DFT results

crystal & symmetry & case & method & volume [Å³ per atom] & experiment \\
\hline
trigonal Cu$_2$ScAlO$_4$ & P-3m1, trigonal & - & LDA & 10.9 & - \\
monoclinic CoPtPd$_2$Si$_4$ & Pm, monoclinic & +1.5% uniaxial strain along [001] & PBE & 14.3 & - \\
Ga2NP & R3m & - & LDA & 15.3 & - \\
tetragonal Fe$_5$B$_2$P & I4/mcm, tetragonal & - & PET-OMat-S (machine-learned potential) & 9.5 & volume 9.70 Å³/atom (diffraction) \\
cubic SrCdDySbO$_6$ & F-43m, cubic & - & PBE & 14.5 & - \\
cubic Si$_3$Sb$_4$ & Fd-3m, cubic & - & PBEsol & 25.6 & - \\
hexagonal ZnIn$_2$SnO$_6$ & P-6m2, hexagonal & - & PBEsol+D3(BJ) & 12.5 & - \\
monoclinic LuScTa$_2$O$_8$ & Cm, monoclinic & -3% uniaxial strain along [100] & PW91 & 14.4 & - \\
trigonal In$_2$Ga$_2$Se$_3$Te & P3m1, trigonal & +1.5% biaxial strain in the (0001) plane & PBE+D3(BJ) & 28.8 & - \\
tetragonal PbZnH$_4$ & P4/mmm, tetragonal & - & PBE & 11.2 & - \\
hexagonal AlBN$_2$ & P-6m2, hexagonal & - & PBE+D3 & 12.6 & - \\
h-BN-type MgO & - & started as wurtzite & PBEsol & 11.1 & MgO (Fm-3m): volume 9.33 Å³/atom (298 K, diffraction) \\